Simulation summary

orthorhombic AuAg in Pmma, no. 51 | PET-MAD-S 1.6 (machine-learned potential) | ΔE_f: -0.04 eV per atom [lab value: Ag0.5Au0.5 (alloy, Fm-3m): formation enthalpy = -0.95 kcal/mol (solid solution)]
Zn3S2Te in R3m | PET-OMAD-S (machine-learned potential) | ΔE_f: -0.62 eV per atom
cubic Na2TiTeO6 in Fm-3m, no. 225 | MACE-MPA-0 (machine-learned potential) | ΔE_f: -2.04 eV per atom
rhombohedral ordered Mg2Si0.5Ge0.5 in R-3m, no. 166 | LAK (remark: doubtful: it includes the strain energy of another functional's geometry) | ΔE_f: -0.18 eV per atom
fluorite-type HgF2 | RPA@r2SCAN | ΔE_f: -1.49 eV per atom [lab value: formation enthalpy = -405 kJ/mol, or -1.4 eV/atom (298 K)]
orthorhombic ordered Mg0.25Zn0.75S in Pmm2, no. 25 | HSE06 (remark: doubtful: it includes the strain energy of another functional's geometry) | ΔE_f: -1.12 eV per atom
orthorhombic SrHfO3 in Cmcm, no. 63 | HSE06 | ΔE_f: -3.35 eV per atom [lab value: SrHfO3 (Pnma): formation enthalpy = -1784 kJ/mol (298 K, Kubaschewski's thermochemical tables)]
tetragonal LuRu2Ga2B in P4/mmm, no. 123 | HSE06 (remark: doubtful: it includes the strain energy of another functional's geometry) | ΔE_f: -0.69 eV per atom
rhombohedral Na2LiAu3C6 in R32, no. 155 | MS2 | ΔE_f: 0.41 eV per atom
GaIBr in C2/m | PET-OMat-S+D3(BJ) (machine-learned potential) | ΔE_f: -0.85 eV per atom
Na2CuPS4 in I-4 | LDA | ΔE_f: -0.77 eV per atom
cubic PdGa2 in Fm-3m, no. 225 | PBEsol | ΔE_f: -0.45 eV per atom